Simulation summary

| compound | space group | system | functional | remark | result | experiment |
|---|---|---|---|---|---|---|
| orthorhombic LuAsO4 | #63 | - | r2SCAN, of the electrons alone, at long wavelengths | - | refr. index 1.780; refractive index anisotropy (Δn) 0.018 | - |
| monoclinic TiYO3Cl | #12 | window: 120 400 | GGA-PBEsol | - | position of the strongest Raman peak between 120 and 400 cm⁻¹ 187 cm⁻¹; scattering efficiency S of the strongest band at Raman shifts from 120 to 400 cm⁻¹ 220.4 10⁻⁹ per cm and steradian; total Raman scattering efficiency in the 120–400 cm⁻¹ range (excluding LO modes) 869.4 10⁻⁹ per cm and steradian; integrated intensity of the dominant Raman line in the 120 to 400 cm⁻¹ window normalised to the sum over all lines above 50 cm⁻¹ (LO lines excluded) 7 %; highest zone-centre vibrational wavenumber excluding the longitudinal-optical (LO) shift 751 cm⁻¹ | - |
| hexagonal BaRb3SbTe | #187 | - | HSE | - | theoretical band gap 1.52 eV | - |
| triclinic Sn4Hg6Na3F23 | #1 | - | r²SCAN | - | net magnetization 0.00 μB/atom | - |
| tetragonal TlRbI2Br2 | #107 | - | r²SCAN | - | net magnetization 0.00 μB/atom | - |
| Ta2Te | P4/nmm | - | r2SCAN+rVV10 | - | net magnetization 0.00 μB/atom | - |
| monoclinic Pb2AgBr5 | #15 | - | the Wannier-Mott model (on r2SCAN's masses and permittivity) | - | exciton Bohr radius (Wannier-Mott model) 6.2 angstrom; Wannier–Mott exciton Rydberg energy Ry* 0.203 eV | - |
| RePCl | P21/c | - | r²SCAN | - | net magnetization 0.00 μB/atom | - |
| rhombohedral Pt3YH | #160 | - | HSE06, intrinsic part, bands filled at 300 K | - | σ_SH (HSE06) 49 ħ/e S/cm; unconventional spin Hall conductivity (HSE06, spin polarisation along the spin flow) 54 ħ/e S/cm | - |
| La2MgNi2 | P4/mbm | - | phonons alone in PBEsol, at 300 K | - | electron MFP at 300 K 3.7 nm | - |
| LiScO2 | I41/amd | - | r²SCAN | - | density ρ 3.42 g/cc | - |
| rhombohedral LuAlB2O6 | #148 | - | DD-r2SCANH with spin-orbit coupling | - | theoretical band gap 9.61 eV | - |
| orthorhombic Fe2MnB4 | #71 | - | r²SCAN | - | E_form -0.27 eV atom⁻¹ | - |
| orthorhombic Mg4BaP | #65 | - | r2SCAN, from the optical spectrum | - | free-carrier plasma frequency ω_p 4.03 eV | - |
| tetragonal MgBaGe | #129 | - | r2SCAN+rVV10 | - | V/N 28.3 Å³ per atom | volume 28.42 Å³/atom (diffraction) |
| LiInGa | Pmma | wavelength: 250, thickness: 10 | GGA-PBEsol | - | lowest principal plasma energy 3.54 eV; E_p,mid/E_p,max of the three principal plasma energies 0.65; reflectivity at 250 nm 80 %; −ε_1/ε_2 at 250 nm 2.89; CIELAB L* 90; a* (CIE 1976 L*a*b*) -2 | - |
| monoclinic KCN2H | #8 | - | r²SCAN | without LO-TO splitting | highest optical phonon frequency at Γ 3335 cm⁻¹ | - |
| SrSiP2 | I-42d | - | DD-RSH-CAM with spin-orbit coupling | - | theoretical minimum direct energy gap less the fundamental gap with the dielectric-dependent range-separated hybrid DD-RSH-CAM 0.00 eV | - |
| rhombohedral PtBa2Te | #166 | - | HSE | - | theoretical band gap 1.59 eV | - |
| TlGaSn2Se6 | P1 | - | r2SCAN+rVV10 | - | E_form -0.51 eV atom⁻¹ | - |
| YRhP | P63/mmc | - | PET-OMAD, quasi-harmonic to first order, on a structure that the potential relaxed and DFT didn't | - | mean linear thermal expansivity at 300 K calculated with a machine-learned force field (MLFF) 8.3 ×10⁻⁶ K⁻¹; average coefficient of linear thermal expansion between 300 and 1000 K from a machine-learned interatomic potential 8.8 ×10⁻⁶ K⁻¹; mean Grüneisen constant at 300 K using a machine-learned force field 1.44; α_V K_T (300 K, ML potential) 3.07 MPa/K; lattice thermal expansion coefficient (1/a)(da/dT) at 300 K with an ML potential 9.0 ×10⁻⁶ K⁻¹; linear thermal expansion coefficient along the b axis at 300 K from a machine-learned potential 9.0 ×10⁻⁶ K⁻¹ | - |
| Mo3SiP2 | P-6m2 | wavelength: 633, thickness: 10 | r²SCAN | - | C* value in CIELAB colour space 3; solar-weighted absorptance of a planar surface 51 %; visible light transmittance of a film 10 nm thick 29 %; spectral width of the hyperbolic region 0.00 eV; reflectance difference between polarizations at 633 nm 9 points | - |
| ZrO(SO4) | C2/c | - | a symmetry test for piezoelectricity | - | absolute value of the piezoelectric charge constant d_33 along the c axis 0.0 pC/N; maximum thickness-mode coupling k_t² for longitudinal bulk acoustic waves 0.0 %; maximum longitudinal piezoelectric coefficient d_33 0.0 pC/N; e_33,max 0.00 C m⁻²; largest thin-film transverse piezoelectric coefficient e31,f 0.00 C m⁻²; highest longitudinal piezoelectric g constant 0 mV m/N | - |
| anti-ReO3-type Na3N | - | - | r2SCAN+rVV10 | - | V/N 25.9 Å³ per atom | volume 26.37 Å³/atom (293 K, diffraction) |